Calculated properties

According to PBE+D3(BJ), hexagonal sodium lithium barium phosphide NaLiBa₂P₂ in P6̄2m, #189 has a formation energy of -0.97 eV/atom.
Measurements on unstrained MgO (Fm-3m) find a volume of 9.44 Å³/atom (diffraction). According to DFT-PBEsol, the magnesium oxide MgO (+3% uniaxial strain along [111]) has a volume of 9.5 Å³/atom.
At the MACE-MPA-0 (machine-learned potential) level, ZrSi3C2Ge2 in P3m1 shows a formation energy of 0.00 eV/atom.
Experimentally, Li2Se (Fm-3m) has a volume of 18.05 Å³/atom (diffraction). At the DFT-PBE level, antifluorite Li₂Se shows a volume of 18.0 Å³/atom.
At the HSE06@PBE level, tetragonal lithium indium oxide LiInO₂ in P4/nmm, #129 shows a theoretical smallest direct gap of 2.666 eV.
At the PBE+D3 level, zinc-blende CdS in F-43m (+4.5% shear strain between [001] and [110]) shows an energy relative to the unstrained cell of 3.996 meV/atom and a shear stress of 1.122 GPa.
At the PET-OMat-S (machine-learned potential) level, tetragonal PbSnSeTe in P4/mmm, #123 shows a volume of 31.8 Å³/atom.
In the lab, GeTe (R3m) shows a Poisson's ratio of 0.27 (resonant ultrasound spectroscopy at room temperature), a longitudinal speed of sound of 3.3 km/s (polycrystal, resonant ultrasound spectroscopy), a transverse speed of sound of 1.74 km/s (polycrystal, 300 K, resonant ultrasound) and a Debye temperature of 205 K (trigonal, distorted NaCl, calorimetric, three-dimensional Debye fit, 50 K to room temperature). According to PET-OMAD-S (machine-learned potential), alpha-GeTe in R3m has an elastic constant C44 of 41.29 GPa, a Poisson's ratio (Hill average) of 0.220, a longitudinal speed of sound in a polycrystal of 3.471 km/s, a transverse speed of sound in a polycrystal of 2.079 km/s and an elastic Debye temperature of 230.8 K.
At the PBE+D3(BJ) level, monoclinic hafnium vanadium selenide HfVSe₄ in P2/m, #10 (+0.75% biaxial strain in the (100) plane) shows a largest spin moment on one atom of 1.252 μB, an energy relative to the unstrained cell of 0.906 meV/atom and a mean in-plane stress, positive in tension of 0.949 GPa.
According to DFT-PBEsol, ZrGeO4 in Cmmm (at 6 GPa) has a lowest optical phonon at the zone centre (negative if imaginary) of 97.05 cm⁻¹ and a mean electronic relative permittivity of 4.864.
According to DFT-PBEsol, cubic potassium sodium aluminum fluoride K₂NaAlF₆ in Fm3̄m, #225 (-1.5% biaxial strain in the (111) plane) has a static dielectric constant of 7.0.
According to HSE06@PBE, monoclinic Ge₃SiO₈ in C2/m, #12 has a theoretical band gap of 4.15 eV.
According to DFT-r2SCAN, monoclinic tungsten molybdenum telluride WMo₃Te₈ in Pm, #6 (at 8 GPa) has a density of states within about 0.4 eV of the Fermi level of 0.304 states/eV per atom.
At the DFT-PBE level, tetragonal PdCuAl₄ intermetallic in P4/mmm, #123 shows a density of states within about 0.2 eV of the Fermi level of 0.344 states/eV per atom.
At the WC level, cubic silver gallium carbide AgGaC in F4̄3m, #216 shows a theoretical band gap of 0.00 eV.
At the SevenNet-0 (machine-learned potential) level, cubic perovskite BaRuO3 in Pm-3m (+2% uniaxial strain along [111]) shows an energy relative to the unstrained cell of 2.861 meV/atom and a uniaxial stress, positive in tension of 3.342 GPa.
According to MACE-MPA-0 (machine-learned potential), monoclinic PtPd₃SiGe₃ in Pm, #6 has a bulk modulus of 124 GPa.
According to DFT-PBEsol, monoclinic indium gallium antimonide InGaSb₂ in Cm, #8 (+2.4% biaxial strain in the (100) plane) has a volume of 32.6 Å³/atom.
According to PET-MAD-S 1.6 (machine-learned potential), tetragonal TiRu₂Cu intermetallic in P4/mmm, #123 has a lowest optical phonon at the zone centre (negative if imaginary) of 121.7 cm⁻¹.
According to SevenNet-0 (machine-learned potential), trigonal GaIn₃As₂Sb₂ in P3m1, #156 has a volume of 31.4 Å³/atom.
According to PBE+D3, Al4P2AsSb in Pmm2 has a lowest optical phonon at the zone centre (negative if imaginary) of 71.28 cm⁻¹.
At the vdW-DF-cx level, orthorhombic zirconium vanadium silicide ZrVSi₂ in Immm, #71 (remark: doubtful: it includes the strain energy of another functional's geometry) shows a formation energy of -0.38 eV/atom.
At the PET-OMat-S (machine-learned potential) level, rhombohedral CdZnNI in R3m, #160 (remark: without LO-TO splitting) shows a highest zone-center phonon of 264 cm-1.
According to DFT-PBE, monoclinic HfGeSi₂O₈ in C2, #5 has a theoretical smallest direct gap of 4.420 eV.